{"compound": "Hf2N2Te", "space_group": "Immm", "method": "HSE", "theoretical smallest direct gap [eV]": 1.619}
{"compound": "ZrTi2Al2", "space_group": "P4/mbm, #127", "method": "MACE-MPA-0 (machine-learned potential)", "c44 [GPa]": 84.40, "Poisson's ratio (Hill)": 0.259, "longitudinal sound velocity vl (polycrystalline) [km/s]": 7.018, "transverse sound velocity vt of the polycrystalline aggregate [km/s]": 4.004, "ΘD (elastic) [K]": 509.0}
{"compound": "Ag3PdNi", "space_group": "P2/m, #10", "system": "under an applied pressure of 8 GPa", "method": "HSE", "theoretical band gap [eV]": 0.00}
{"compound": "Na2CdSnSeS3", "space_group": "P1, #1", "method": "DFT-LDA", "remark": "doubtful: it includes the strain energy of another functional's geometry", "alloy formation enthalpy from the I-4 parent compounds Na2CdSnS4 and Na2CdSnSe4 [meV per atom]": 0.586}
{"compound": "GeSi5C5Sn", "space_group": "P3m1, #156", "system": "under an applied pressure of 10 GPa", "method": "BLYP", "theoretical band gap [eV]": 0.00}
{"compound": "B2 ScZn", "space_group": "Pm-3m", "method": "DFT-LDA", "volume [Å³/atom]": 17.2, "experiment": "volume = 18.80 Å³/atom (diffraction)"}
{"compound": "Y2CdCu", "space_group": "P4/mmm", "method": "N12", "formation energy [eV/atom]": -0.19}
{"compound": "Sc6Sn2SiTe3", "space_group": "C2/m, #12", "system": "under an applied pressure of 2 GPa", "method": "HSE", "DOS near EF (about ±0.4 eV) [states/eV per atom]": 0.170}